DFT results

CaLa2Ag9 in R-3m by r2SCAN → cell volume per atom 22 Å^3/atom
Sc3Pd4Ag in R-3m by r2SCAN → cell volume per atom 17 Å^3/atom
Y3TaPd12 in P4/mmm by r2SCAN → cell volume per atom 17 Å^3/atom
Zr3NiPt2ZnIn2 in Amm2 by r2SCAN → cell volume per atom 18 Å^3/atom
CeCuSi in P6_3/mmc by r2SCAN → cell volume per atom 20 Å^3/atom; vs expt.: volume 20.44 Å³/atom (diffraction)
K3CeBi3Se8 in R-3m by r²SCAN+rVV10 → cell volume per atom 32 Å^3/atom
FePd9Au2 in P4/mmm by r2SCAN → cell volume per atom 15 Å^3/atom
Rb3CrNp2S6 in C2/m by r²SCAN+rVV10 → cell volume per atom 26 Å^3/atom